Computed values

Calculations on Ag2HgO2 (space group P43212) with HSE yield a computed VBM–CBM gap of 1.39 eV. Calculations on intermetallic Ti2Nb2CuZn (space group #51) with r²SCAN yield a computed VBM–CBM gap of 0.00 eV. Calculations on BaPoO3 (space group #11) with HSE yield a computed VBM–CBM gap of 2.36 eV. With HSE, we obtain for the potassium tin oxide K2SnO2 (space group #19) a computed VBM–CBM gap of 3.18 eV. Calculations on TaOF2 (space group #65) with HSE06+D3 yield a computed VBM–CBM gap of 1.13 eV. Calculations on L-SbOF (space group #62) with r²SCAN yield a computed VBM–CBM gap of 3.62 eV. With r²SCAN, we obtain for the ruthenium boride Ru2B3 (space group #194) a computed VBM–CBM gap of 0.00 eV. Calculations on Cd3TeO6 (space group #148) with HSE yield a computed VBM–CBM gap of 2.44 eV. Calculations on MoSeBr (space group F-43m) with HSE yield a computed VBM–CBM gap of 1.72 eV. Calculations on AlOBr (space group #59) with DD-r2SCANH with spin-orbit coupling yield a computed VBM–CBM gap of 7.03 eV. As measured, BiPO4 (P21/c) has a band gap of 3.92 eV (powder, diffuse reflectance). With r²SCAN, we obtain for monazite-type BiPO4 (space group #14) a computed VBM–CBM gap of 4.44 eV. With r2SCAN+rVV10, we obtain for the cesium magnesium fluoride CsMgF3 (space group #166) a computed VBM–CBM gap of 6.95 eV. With r²SCAN, we obtain for intermetallic Ba2Sc4Cu11 (space group #164) a computed VBM–CBM gap of 0.00 eV. With HSE, we obtain for Cu3TeI (space group #198) a computed VBM–CBM gap of 1.46 eV. With r2SCAN+rVV10, we obtain for Zn3S2F2 (space group #15) a computed VBM–CBM gap of 2.96 eV. Calculations on the aluminum tantalum oxide AlTaO4 (space group #12) with r²SCAN yield a computed VBM–CBM gap of 4.64 eV.